Computed values

Compound	Space group	measured	Method	Result
BST50	Fm-3m, no. 225	-	r²SCAN	cell volume per atom 12.4 Å³/atom
8H-zinc sulfide	-	volume = 19.71 Å³/atom (8-layer polytype, diffraction)	LDA	cell volume per atom 19.0 Å³/atom
Mo2S3Se	P3m1	-	rev-vdW-DF2	ρ 5.502 g cm⁻³; ⟨dNN⟩ 2.432 Å; length of lattice vector a 3.200 Å; cell parameter along the c axis 12.49 Å; average Mo-site bond length (6 nearest neighbors) 2.442 Å
Co3NiSn2	Amm2, no. 38	-	TPSS	density of states within about 0.2 eV of the Fermi energy 1.071 states/eV per atom; spin polarisation in the vicinity of the Fermi level -52.45 %; maximum local spin moment 1.071 μ_B